Ga2BAs2Sb (Cm) by PET-OMat-S (machine-learned potential) → cell volume per atom 21.9 Å³ per atom
RuCuAl4 (P4/nmm), -1% biaxial strain parallel to (001) by PW91 → cell volume per atom 16.5 Å³ per atom
BeCdNCl (P3m1) by DFT (LDA) → cell volume per atom 16.3 Å³ per atom
AsBiO4 (Cmcm) by DFT (PBE) → cell volume per atom 16.3 Å³ per atom [measured: AsBiO4 (P21/c): volume = 13.35 Å³/atom (diffraction)]
FeBiI (Pmn21), -0.75% uniaxial strain along [001] by DFT (PBEsol) → cell volume per atom 23.6 Å³ per atom
ζ-Fe2N-type ditungsten carbide by PET-OMat-S (machine-learned potential) → cell volume per atom 12.7 Å³ per atom
NbMoGe2Si2 (Pm) by PET-OMat-S (machine-learned potential) → cell volume per atom 15.8 Å³ per atom
Ti4C3N (Pm-3m) by DFT (PBEsol) → cell volume per atom 9.7 Å³ per atom
ZrHfCu2 (Pmma) by MACE-MPA-0 (machine-learned potential) → cell volume per atom 17.5 Å³ per atom
Pd3Li (Pm-3m) by PET-OMAD-S (machine-learned potential) → cell volume per atom 13.9 Å³ per atom
FeMoSi2 (P2_1), +1% biaxial strain parallel to (001) by MACE-MPA-0 (machine-learned potential) → cell volume per atom 13.2 Å³ per atom
B2 MgAu by DFT (PBE) → cell volume per atom 18.2 Å³ per atom [measured: volume = 17.48 Å³/atom (diffraction)]